DFT results

Calculations on InScGe2O7 [C2/m] with MACE-MPA-0 (machine-learned potential) yield a formation energy of -2.24 eV per atom.
With r2SCAN meta-GGA, we obtain for Rh4CuAl3 [Pmmm] (at 1.5 GPa) a longest Rh–X distance (X = first-shell neighbor) of 2.989 Å and a volumetric change of -0.689 %.
With EAM (force field), we obtain for Pd3CoPtNi7 [Pmm2] a Hill shear modulus of 57.86 GPa, a modulus of elasticity (Hill average) of 155.7 GPa, a VRH Poisson's ratio of 0.346, a longitudinal acoustic velocity (polycrystalline average) of 4.709 km s⁻¹, a shear sound speed (polycrystalline) of 2.287 km s⁻¹ and a Debye temperature from elastic wave velocities of 331.3 K.
Calculations on NiCu5Sn2 [Pmm2] with GGA-PBEsol yield a formation energy of -0.06 eV per atom.
Calculations on NaAlSe2 [I-42d] with PET-OMat-S+D3(BJ) (machine-learned potential) (remark: doubtful: it relaxed to a cell whose proportions differ from the given one's by over 8%) yield a stiffness matrix element C11 of 71.93 GPa, a stiffness matrix element C12 of 25.83 GPa, a stiffness matrix element C13 of 26.28 GPa, a stiffness matrix element C33 of 23.35 GPa and a stiffness matrix element C44 of 18.24 GPa.
With mBEEF, we obtain for Ba2CdBr6 [P-31m] (remark: doubtful: it includes the strain energy of another functional's geometry) a formation energy of -2.01 eV per atom.
With r2SCAN meta-GGA, we obtain for ordered Ba0.5Sr0.5PtSi [P-6m2] a formation energy of -0.93 eV per atom.
With GGA-PBEsol, we obtain for Pb7S5Se2 [R-3m] a formation energy of -0.55 eV per atom.
With DFT-LDA, we obtain for Mn4PdAl5 [P4/mmm] (remark: doubtful: it includes the strain energy of another functional's geometry) a formation energy of -0.31 eV per atom.
With PBEsol+SOC, we obtain for Ni2AlB2 [Cmmm] a mean density of states in a window of roughly ±0.2 eV centred on EF of 0.243 states/eV per atom.
Calculations on CO (carbon monoxide) [Fm-3m] with rev-vdW-DF2 (remark: doubtful) yield a VRH Poisson's ratio of 0.226.
With r2SCAN meta-GGA, we obtain for hedenbergite (CaFeSi2O6) (no spin) a unit cell dimension a of 9.691 Å, a length of lattice vector b of 8.797 Å, a length of lattice vector c of 5.208 Å, a density of 3.864 g/cm^3 and an avg. NN distance rNN of 1.725 Å. In experiments on CaFeSi2O6 (C2/c), a = 9.845, b = 9.029, c = 5.245 Å (single crystal, 298 K, single-crystal X-ray diffraction, on the paper's own axes). In experiments on CaFeSi2O6 (hedenbergite (monoclinic pyroxene), C2/c), the density is 3.55 g/cm³.
With r2SCAN meta-GGA, we obtain for Ba2CaAu [Pmmn] (-0.8% biaxial strain in the (100) plane) a mean density of states in a window of roughly ±0.2 eV centred on EF of 1.143 states/eV per atom, an E(ε) − E(0) of 0.454 meV/atom and an avg. in-plane stress (+ = tension) of -0.198 GPa.
With r2SCAN meta-GGA, we obtain for Ti4Si2CN [P-3m1] a bulk modulus of 183 GPa.
With MACE-MPA-0 (machine-learned potential), we obtain for Hg2Ge2Sb3P [C2] a formation energy of 0.11 eV per atom.
Calculations on MgCu2Ga [I-4m2] with MACE-MPA-0 (machine-learned potential) yield a stiffness matrix element C44 of 38.20 GPa and a VRH Poisson's ratio of 0.366.
With r²SCAN+D3(BJ), we obtain for Pt2PdSe6 [P-31m] (+0.75% shear strain between [11-20] and [1-100]) a mean density of states in a window of roughly ±0.2 eV centred on EF of 0.236 states/eV per atom, an E(ε) − E(0) of 0.207 meV/atom and a tangential stress of 0.433 GPa.
With PET-OMat-S (machine-learned potential), we obtain for AlB3P3As [Cm] a Hill shear modulus of 88.62 GPa, a modulus of elasticity (Hill average) of 212.8 GPa, a VRH Poisson's ratio of 0.201, a Vickers hardness (empirical model) of 13.38 GPa, a longitudinal acoustic velocity (polycrystalline average) of 8.533 km s⁻¹ and a shear sound speed (polycrystalline) of 5.222 km s⁻¹.
Calculations on HfNb2Si2C5 [R3m] (-4.5% biaxial strain in the (0001) plane, other dimensions held) with GGA-PBEsol yield a mean density of states in a window of roughly ±0.2 eV centred on EF of 0.402 states/eV per atom, an E(ε) − E(0) of 80.06 meV/atom and an avg. in-plane stress (+ = tension) of -24.20 GPa.
With SG4, we obtain for Li5HF4 [R-3m] a Debye temperature from elastic wave velocities of 758.6 K.
With Stillinger-Weber (force field), we obtain for Zn5HgS6 [P1] (remark: doubtful: it relaxed to a cell whose proportions differ from the given one's by over 8%) a lowest zone-centre optic mode frequency (negative when imaginary) of 67.77 1/cm.
Calculations on Mn14FeSn [Amm2] with r2SCAN meta-GGA yield a mean density of states in a window of roughly ±0.4 eV centred on EF of 0.689 states/eV per atom, a spin polarisation near the Fermi level of -46.27 % and a largest local spin magnetic moment μ_spin of 3.846 μB.
With MACE-MPA-0 (machine-learned potential), we obtain for Pb2HgSe3 [Immm] (remark: without LO-TO splitting) a highest optical phonon frequency at Γ of 128 1/cm.
With rigid-ion Morse (force field), we obtain for Al2Ti2O7 [C2/c] an atomic volume of 12.0 Å³/atom.